Task: estimate the PBEsol result for In3GaP4 (Amm2) (under -0.75% of biaxial strain in the (001) plane).
Answer: a-axis length 4.048 angstrom, b lattice parameter 8.100 angstrom and c-axis length 11.64 angstrom

Q: What does MACE-MPA-0 (machine-learned potential) give for Ag substituting for Au in AuIn2 (Fm-3m) (1 in 8)?
A: The ΔE_sub is 0.63 eV.

Task: estimate the BLYP result for MgZnGa3AlO8 (#160).
Answer: orientationally averaged effective hole mass (harmonic average) 2.563 m_e

Q: What does PBEsol give for K2Na2PCl (Pmn21)?
A: The bulk modulus B is 16 GPa.

Task: estimate the rVV10 result for the As_S defect (next to 3 W) in WMoS2Te2 (#156) (25% As).
Answer: a-axis length 3.418 angstrom, average bond length at the dopant site (3 nearest neighbors) 2.575 angstrom and per-atom volume change ΔV/V0 0.995 %

When bulk AlP (F-43m) is measured, the smallest direct gap is 3.6 eV (298 K, at zone centre).
Task: estimate the PBE0@PBE result for 2H-AlP(10-10) surface (6.7 Å film).
Answer: calculated smallest direct gap 3.590 eV

Q: What does r2SCAN+rVV10 give for a neutral Mg vacancy in MgCdSSe (P3m1) (36-atom cell) (remark: doubtful)?
A: The total spin moment ms of the cell is 0.251 μB and the highest spin moment of any atom is 0.045 μB.

In the lab, unstrained KMnP (P4/nmm) shows a = 4.235, c = 7.617 Å (diffraction).
Task: estimate the PBE result for KMnP (#129) (under -1.5% of biaxial strain in the (001) plane) (remark: not the ground state).
Answer: a-axis length 3.737 angstrom and c-axis length 10.78 angstrom